r2SCAN+rVV10 gives HfTe$_3$ (P2$_1$/m, monoclinic) an average volume per atom of 29.1 Å³ per atom.
r2SCAN predicts that zinc-blende ZnO has a r2SCAN-calculated ε$_{inf}$ of 4.51. When ZnO (wurtzite, P63mc) is measured, the electronic permittivity is 3.7 (298 K).
r2SCAN gives the AlNaSe$_2$(1 0 1) surface (I$\bar{4}$2d, tetragonal) a surface energy of 0.46 J/m2.
r2SCAN predicts that B2 GaRu (Pm$\bar{3}$m, cubic) has a shear elastic modulus of 102 GPa and an E-modulus of 265 GPa.
r2SCAN+rVV10 predicts that SnTl$_4$I$_6$ (Pbam, orthorhombic) has an E$_{form}$ of -0.68 eV/atom.
r2SCAN+rVV10 predicts that Cu$_2$MgCa$_2$ (C2/c, monoclinic) has an elongation ratio of the Wulff shape of 1.01, an ECS flatness of 1.03, a proportion of the equilibrium particle surface occupied by the dominant facet type of 15 %, a weighted surface energy γ̄ (Wulff shape) of 0.879 J/m2, an energy of formation for a particle 5 nanometres in size of 0.076 eV/atom and a Wulff shape sphericity Ψ of 0.96.
r2SCAN+rVV10 gives Y2GaSi (P21/m) an elongation ratio of the Wulff shape of 1.11, an ECS flatness of 1.12, a weighted surface energy γ̄ (Wulff shape) of 1.31 J/m2, an energy of formation for a particle 5 nanometres in size of -0.624 eV/atom and a Wulff shape sphericity Ψ of 0.88.
r2SCAN+rVV10 gives the ZrHf$_7$O$_{16}$(1 0 0) surface (P1, triclinic) a surface energy of 1.68 J/m2.
r2SCAN+rVV10 predicts that CaGeSe$_2$ (Pnma, orthorhombic) has an E$_{form}$ of -1.11 eV/atom.
r2SCAN predicts that the (013) surface of Sc7Ir2S2 (Imm2) has a surface energy of 1.12 J/m2.
r2SCAN predicts that the Mg$_2$Ca$_2$P$_3$(1 0 $\bar{1}$) surface (C2/m, monoclinic) has an ionization energy of 3.64 eV.
r2SCAN gives GaRh$_7$ (Fm$\bar{3}$m, cubic) a bulk modulus K of 263 GPa.
HSE06 predicts that olivine-type Mn2SiS4 (Pnma) has a theoretical E$_g$ of 2.47 eV.
r2SCAN predicts that CaCu5-type Ni$_5$La has a net spin moment of 0.30 μ_B/atom.
r2SCAN+U gives the (10-1) surface of MgTi2O5 (C2/c) (on: cation) (remark: with the NH3 split) an E$_{ads}$ (NH$_3$, metal/metalloid ion site) of -1.92 eV.
r2SCAN predicts that In$_2$CaS$_4$ (Imma, orthorhombic) has an average volume per atom of 24.2 Å³ per atom. As measured, In2CaS4 (Fd-3m) has a volume of 22.33 Å³/atom (diffraction).